compound  symmetry  case  method  remark  result  lab value
Ta2Si  I4/mcm  -1.2% uniaxial strain parallel to [100]  DFT-r2SCAN  -  softest optical mode frequency at q = 0 (negative if unstable) 107.0 cm-1  -
beta-Si3N4  P6_3/m  pressurized to 3 GPa  DFT-r2SCAN  -  softest optical mode frequency at q = 0 (negative if unstable) 182.8 cm-1; lattice thermal conductivity at 300 K, averaged over x, y and z 191.1 W/(m K); phonon thermal conductivity perpendicular to the c-axis at 300 K 128.8 W/(m K); c-axis phonon thermal conductivity κph at T = 300 K 315.7 W/(m K); orientation-averaged phonon thermal conductivity at 300 K for isotopically pure material 200.9 W/(m K)  Si3N4 (P63/m) at ambient pressure: thermal conductivity 69 W/(m K) (in the basal plane, 300 K); Si3N4 (β, P63/m) at ambient pressure: thermal conductivity 0.3 W/(cm K) (ceramic, 298 K, hot-pressed), thermal conductivity 180 W/(m K) (single crystal, along c, single grain within a sintered ceramic, thermoreflectance microscopy)
TaHfN2  P-3m1  -  DFT-r2SCAN  -  DOS within ~0.2 eV of EF 0.405 states/eV per atom; ⟨vF⟩ 4.858 10⁵ m/s  -
Mg2CoCu3  R-3m  -  WC  -  DOS within ~0.4 eV of EF 0.873 states/eV per atom  -
wurtzite BP  P63mc  -  MS-B86bl  -  average volume per atom 11.8 Å^3/atom  BP (F-43m): volume 11.68 Å³/atom (diffraction)
AlAgNiZr  P-3m1  -  BEEF-vdW  -  DOS within ~0.2 eV of EF 0.555 states/eV per atom  -
ZrLi2KCsSe4  P2  -  DFT-r2SCAN  -  softest optical mode frequency at q = 0 (negative if unstable) 21.41 cm-1; mean high-frequency relative permittivity 3.779; zero-frequency electronic refractive index (directional average) 1.944  -
MoV2Ti  Fm-3m  -  DFT-r2SCAN  -  calculated energy band gap 0.00 eV  -
LiAg3S2  R-3m  -  DFT (LDA)  doubtful: it relaxed to a cell whose proportions differ from the given one's by over 8%  average volume per atom 21.1 Å^3/atom  -
LiInSe2  P-4m2  -  r²SCAN50  -  average volume per atom 25.3 Å^3/atom  -
CrMoPt8  P4/m  -  PET-OMat-S (machine-learned potential)  -  Voigt–Reuss–Hill shear modulus 92.62 GPa; Young's modulus (Voigt–Reuss–Hill average) 244.3 GPa; elastic stiffness c11 336.6 GPa; elastic stiffness c12 157.3 GPa; elastic stiffness c13 181.3 GPa; elastic stiffness c33 307.9 GPa  -
orthorhombic CuGeO3  Pmma  -1.5% [010] uniaxial strain, lateral dimensions fixed  PBEsol+SOC  not the ground state  net magnetic moment μ 0.20 Bohr magnetons per atom  -